Experiment gives AlAs (F-43m) a volume of 22.67 Å³/atom (diffraction).
Q: What does WC give for aluminium arsenide?
A: The volume is 22.9 Å³/atom.

Task: estimate the HSE06+D3(BJ) result for HfZrS2Te2 (Cm) (+2% biaxial strain in the (100) plane).
Answer: volume 25.9 Å³/atom

Q: What does DFT-r2SCAN give for Bi2Cs2K2Zn (R-3m, no. 166)?
A: The volume is 49.7 Å³/atom.

In experiments on SiBr4 (P21/c), the volume is 33.91 Å³/atom (147 K, diffraction).
Task: estimate the DFT (LDA) result for silicon(IV) bromide (I-42m, no. 121).
Answer: volume 30.3 Å³/atom

Q: What does r2SCAN+rVV10 give for Co4PtSc5 (P4/mmm, no. 123)?
A: The volume is 15.8 Å³/atom.

Task: estimate the CHGNet 0.3.0 (machine-learned potential) result for CuFSrTe (P4/nmm, no. 129) (+2.4% axial strain in the [100] direction).
Answer: volume 21.7 Å³/atom

When Ga4O7Sr (C2/c) is measured, the volume is 14.11 Å³/atom (diffraction).
Task: estimate the r2SCAN+D4 result for Ga4O7Sr (C2/c, no. 15).
Answer: volume 14.1 Å³/atom

Task: estimate the DFT (LDA) result for AgCu2PS4 (Pmn21).
Answer: volume 17.6 Å³/atom